When chalcopyrite ZnSnAs2 is calculated with r2SCAN, the density is 5.482 g/cm³, the mean distance to the nearest neighbour is 2.505 Å, the lattice constant a is 5.864 Å, the lattice constant c is 11.77 Å and the mean distance from the As site to its 4 nearest neighbours is 2.544 Å. Experiment gives it a density of 5.53 g/cm³ (chalcopyrite, pycnometric) and a = 5.851, c = 11.704 Å (chalcopyrite, 298 K). When PtNiGe (space group P4/nmm) is calculated with r2SCAN, the resistivity times mean free path, ρλ (along c) is 35.40 10⁻¹⁶ Ω m². When Rb2ZnH4 (space group I4/mmm) is calculated with PBEsol, the elastic constant C33 is 28.20 GPa, the elastic constant C44 is 8.83 GPa, the Poisson's ratio (Hill average) is 0.218, the longitudinal speed of sound in a polycrystal is 3.248 km/s, the transverse speed of sound in a polycrystal is 1.950 km/s and the elastic Debye temperature is 256.9 K. We ran PBEsol on Pt3Au2 (space group R-3m) (shear strain of +4.5% between the [11-20] and [0001] directions) and found that its computed band gap is 0.00 eV. When Ba2SrIn4O9 (space group R32) is calculated with HSE06 (remark: doubtful: it includes the strain energy of another functional's geometry), the energy of mixing from Ba3In4O9 and Sr3In4O9 in the R32 structure is 14.02 meV/atom. When KInSTe (space group Cc) is calculated with PBEsol, the volume is 33.4 Å³/atom. When Ta5MoCN5 (space group P3m1) is calculated with PBEsol+DMFT, the largest lasting moment of a d shell in the paramagnet is 0.022 μB, the largest instantaneous moment of a d shell is 1.677 μB and the mass enhancement of the quasiparticles is 1.033. When Hg2Cd2Se3Te (space group Pm) ((100)-plane biaxial strain: +1.5%) is calculated with SG4 (remark: without LO-TO splitting), the top optical phonon is 181 cm-1. When Hf2ZrS6 (space group Cm) (+2% uniaxial deformation along [100]) is calculated with r2SCAN+D3(BJ)-ATM+SOC, the energy relative to the unstrained cell is 2.794 meV/atom and the uniaxial stress, positive in tension is 2.033 GPa. When LiBaZnF6 (space group P312) is calculated with revTPSS (remark: doubtful: it includes the strain energy of another functional's geometry), the energy of formation is -2.67 eV/atom. We ran r2SCAN on Pt5Li (space group P4/mmm) and found that its volume is 14.7 Å³/atom. When ordered ZnTe0.5Se0.5 (space group Cm) ((001)-plane biaxial strain: +2.4%) is calculated with r2SCAN (remark: without LO-TO splitting), the top optical phonon is 231 cm-1. When MgPb5SSe5 (space group P2/m) ((001)-plane biaxial strain: +1.5%) is calculated with HSE06, the volume is 27.9 Å³/atom. When AlB2-type ScZn2 is calculated with LDA, the density of states within about 0.2 eV of the Fermi level is 0.718 states/eV per atom and the mean Fermi velocity is 4.594 10⁵ m/s. We ran MACE-MPA-0 (machine-learned potential) on BaLuO6I (space group P312) (+1% biaxial strain in the (0001) plane) and found that its volume is 17.4 Å³/atom. We ran r2SCAN on LiNbO3-type MgTiO3 (space group R3c) (remark: without LO-TO splitting) and found that its top optical phonon is 793 cm-1. Measurements on MgTiO3 (R-3) find a highest zone-centre phonon of 714 cm⁻¹ (powder, 293 K, Raman spectroscopy).